Simulation summary

When MgCN2 (11-20) (space group R-3m) (6.5 Å film) is calculated with r²SCAN, the ionization energy is 5.8 eV.
When MgAu4CuAl2 (space group R-3m) is calculated with HSE12, the density of states within about 0.2 eV of the Fermi level is 0.199 states/eV per atom.
In the lab, NiAl (Pm-3m) shows a volume of 11.96 Å³/atom (diffraction). When beta-NiAl is calculated with DFT-LDA, the volume is 11 Å³ per atom.
When Zr3SnN (space group Cmcm) is calculated with DFT-LDA (remark: doubtful: it includes the strain energy of another functional's geometry), the formation energy is -1.2 eV per atom.
We ran r2SCAN+D3(BJ) on the (10-10) surface of Mg4IrRh3 (space group R-3m) (6.3 Å film) (remark: doubtful: it includes the strain energy of another functional's geometry) and found that its surface energy is 2.4 J/m².
When InAl4P4As (010) (space group Imm2) (7.9 Å film) is calculated with HSE, the theoretical band gap is 1.5 eV.
When CuInSbS4 (space group Imma) is calculated with r²SCAN, the density of states within about 0.4 eV of the Fermi level is 0.283 states/eV per atom.
We ran GGA-PBEsol on Cs2GeCl5Br (space group I4mm) and found that its electron effective mass is 0.56 electron masses.
When Cu5O8 (space group F-43m) is calculated with GGA-PBEsol, the formation energy is -0.3 eV per atom.
When TaW3Se6Te2 (space group P3m1) is calculated with HISS, the density of states within about 0.4 eV of the Fermi level is 0.161 states/eV per atom.
When Mg2TaN3 (110) (space group C2/c) (14.9 Å film) is calculated with GGA-PBEsol, the electron affinity is 2.5 eV.
When a neutral gold-site vacancy (9-fold site) in BaAu3Si (space group I4mm) (25-atom cell) is calculated with vdW-DF-C09, the density of states within about 0.4 eV of the Fermi level is 0.381 states/eV per atom.